First-principles data

Calculations on Ba_Rb (site 2 of 2) in Rb4KH5 in R-3m, rhombohedral (on 1 of 12 sublattice sites) with AM05 yield a largest spin moment on one atom of 0.053 μB.
Calculations on NaLi2CrO4 in I-42m with r²SCAN yield a largest spin moment on one atom of 0.839 μB.
Calculations on Ca2LaFeO6 in R-3 with optPBE-vdW (remark: not the ground state) yield a largest spin moment on one atom of 2.350 μB.
With vdW-DF2, we obtain for LaRuSbO6 in P312 a largest spin moment on one atom of 1.449 μB.
With HISS, we obtain for a (11-20)-cut slab of FrCrSe2 (thickness t ≈ 8 Å (ordered-cell indices)) a largest spin moment on one atom of 3.288 μB.
With r²SCAN, we obtain for the Mn2SbVO6(010) surface in P2_1/c, monoclinic (t_film = 5.4 Å) (remark: not the ground state) a largest spin moment on one atom of 4.209 μB.
With WC, we obtain for the (110) surface of LiMnF4 in P21/c (8.5 Å film) a largest spin moment on one atom of 3.622 μB.
Calculations on the (010) surface of ZnVO3 in Cmcm (20.3 Å film) with HSEsol yield a largest spin moment on one atom of 0.787 μB.
Calculations on BaCuP2O7 in P-1, triclinic with PBEsol yield a largest spin moment on one atom of 0.654 μB.
Calculations on Cd2MnHgTe4 in Pmm2 with PBEsol yield a largest spin moment on one atom of 4.207 μB.
Calculations on the Ca3Co4Ga2(001) surface in C2/m, monoclinic (t_film = 7.7 Å) with PBEsol yield a largest spin moment on one atom of 1.164 μB.
With BEEF-vdW, we obtain for Cr2TiO4 in C2/c, monoclinic a largest spin moment on one atom of 3.399 μB.
Calculations on Rb5SrK2Zn4Ge4 in P1 (close pair) with r2SCAN+rVV10 yield a largest spin moment on one atom of 0.000 μB.
With HSE03, we obtain for HfWTi2O8 in C2/m, monoclinic a largest spin moment on one atom of 0.754 μB.
With PBEsol, we obtain for the RuTlF6(11-20) surface in R-3m, rhombohedral (t_film = 3.9 Å) a largest spin moment on one atom of 1.714 μB.
Calculations on a free-standing 2D crystal of Mg2MnCl6 with PBEsol yield a largest spin moment on one atom of 4.447 μB.
Calculations on Ni2FeTaO6 in R3, rhombohedral with PBEsol yield a largest spin moment on one atom of 3.696 μB.
With PBEsol, we obtain for CsYMnBr6 in P312, trigonal a largest spin moment on one atom of 4.478 μB.
With r²SCAN, we obtain for substitutional vanadium on the Ag site in delafossite AgGaO2 in R-3m, rhombohedral (on 1 of 7 sublattice sites) (remark: doubtful: differences from other cells or methods may come from unequal k-meshes, smearings or other settings) a largest spin moment on one atom of 1.601 μB.
With HSE06, we obtain for Cs4IrSO3 in Cm a largest spin moment on one atom of 0.458 μB.
With optPBE-vdW, we obtain for the MgCoO3(0001) surface in R-3, rhombohedral (t_film = 18.0 Å) a largest spin moment on one atom of 0.729 μB.
With r2SCAN+D3(BJ), we obtain for HfVO4 in C2/m, monoclinic a largest spin moment on one atom of 0.786 μB.
With r²SCAN, we obtain for BaNi2P2O8 in R-3, rhombohedral (remark: not the ground state) a largest spin moment on one atom of 1.687 μB. Experiment gives BaNi2P2O8 (R-3) an ordered moment of 2 μB (for Ni, 4.2 K, neutron diffraction).
With GAM, we obtain for TlMnAsI6 in P312, trigonal a largest spin moment on one atom of 4.468 μB.